First-principles data

PdPt2P6 (space group Pbca) | r2SCAN+rVV10 | atomic volume 15.6 Å3/atom
Sr2InO(OH)3 (space group R3m) | r2SCAN meta-GGA | atomic volume 15.3 Å3/atom
LiGaSi2As4 (space group I-4) | r2SCANh | atomic volume 21.4 Å3/atom
Ni12B3P (space group Pm) | GGA-PBEsol | atomic volume 9.5 Å3/atom
KVO3 (space group Pbcm) | r2SCAN+U | atomic volume 15.7 Å3/atom [lab value: volume 15.87 Å³/atom (diffraction)]
Mg2TiB6 (space group P6/mmm) | r2SCAN meta-GGA | atomic volume 9.2 Å3/atom
MgBeSe2 (space group R3m) | r2SCAN+rVV10 | atomic volume 21.4 Å3/atom
LuTaN2 (space group P63/mmc) | r2SCAN meta-GGA | atomic volume 11.6 Å3/atom
YAuGa6 (space group P4/mmm) | r2SCAN meta-GGA | atomic volume 19.1 Å3/atom
Ba4RuO6 (space group R-3c) | r2SCAN meta-GGA | atomic volume 17.4 Å3/atom
cubic PrH2 | r2SCAN meta-GGA | atomic volume 14.3 Å3/atom [lab value: volume 13.80 Å³/atom (diffraction)]
Co3GeSi5 (space group Imm2) | r2SCAN meta-GGA | atomic volume 12.8 Å3/atom
Ga2Al2GeO8 (space group C2/m) | r2SCAN meta-GGA | atomic volume 10.2 Å3/atom
ScFe3Co4 (space group Im-3m) | r2SCAN meta-GGA | atomic volume 12.2 Å3/atom
NaLi11P4 (space group P3m1) | r2SCAN+rVV10 | atomic volume 15.3 Å3/atom
Ca3Cu2Zn2Sb4 (space group P-3m1) | r2SCAN meta-GGA | atomic volume 24.3 Å3/atom
AlGeO3 (space group C2/m) | HSE06 hybrid DFT | atomic volume 10.6 Å3/atom
AlTa3O6 (space group P63/mcm) | r2SCAN meta-GGA | atomic volume 10.9 Å3/atom
SiB6As (space group P-1) | r2SCAN+rVV10 | atomic volume 10.8 Å3/atom
TlPbCo2GeO4(PO4) (space group P21) | r2SCAN+U | atomic volume 15.2 Å3/atom
Ca4Sc2Pb2CO (space group P4/mmm) | r2SCAN meta-GGA | atomic volume 21.4 Å3/atom
γ-CsPbCl3 | r2SCAN+rVV10 | atomic volume 34.6 Å3/atom [lab value: CsPbCl3 (Pm-3m): volume 35.22 Å³/atom (diffraction)]
Zr3Ti2TaO (space group Fd-3m) | r2SCAN meta-GGA | atomic volume 17.4 Å3/atom
CaFeF5 (space group P21/c) | r2SCAN+U | atomic volume 14.2 Å3/atom [lab value: volume 14.11 Å³/atom (diffraction)]